| Compound | Space group | Case | Functional | Remark | Result | lab value |
|---|---|---|---|---|---|---|
| Ni₃Pd₃Sn₂ | P2₁/m, #11 | periodic 2/2 multilayer | mBEEF | - | density of states within about 0.4 eV of the Fermi energy 0.681 states/eV per atom | - |
| Sr₆SeTeS₄ | C2, #5 | - | HSE06 | - | calculated VBM–CBM gap 3.0 eV | - |
| SmCoGe | P4/nmm, #129 | - | N12 | - | calculated VBM–CBM gap 0.0 eV | - |
| manganese disulphide (MnS₂) | P3̄m1, #164 | - | mBEEF | - | calculated VBM–CBM gap 0.3 eV | MnS2 (Pa-3): band gap 2.0 eV (approximate value quoted from Zhou et al.) |
| AgCuCdSnSe₄ | I4̄, #82 | - | LDA | - | cell volume per atom 25 Å³/atom | - |
| MgSc2O | R-3m | - | HSE06 | - | enthalpy of formation -1.5 eV/atom | - |
| Ta₂VMn | P4/mmm, #123 | - | SevenNet-0 (machine-learned potential) | - | enthalpy of formation -0.2 eV/atom | - |
| A15 Mo₃Ga | - | - | PET-MAD-S 1.6 (machine-learned potential) | - | cell volume per atom 15 Å³/atom | volume 15.06 Å³/atom (65 K, diffraction) |
| ordered KZr₀.₅Ti₀.₅O₃ | P2/m, #10 | periodic 2/2 multilayer | HSE06 | - | calculated VBM–CBM gap 3.1 eV | - |
| LiMgYAg | Pmm2, #25 | periodic 2/2 multilayer | HSE06 | doubtful: it relaxed to a cell whose proportions differ from the given one's by over 8% | calculated VBM–CBM gap 0.0 eV | - |
| Ba₂La₄FeCo | R3m, #160 | periodic 1/1 multilayer | PBEsol | - | density of states within about 0.4 eV of the Fermi energy 1.127 states/eV per atom | - |
| MgMnW₂O₈ | P1̄, #2 | periodic 2/2 multilayer | r²SCAN | not the ground state | cell volume per atom 11 Å³/atom | - |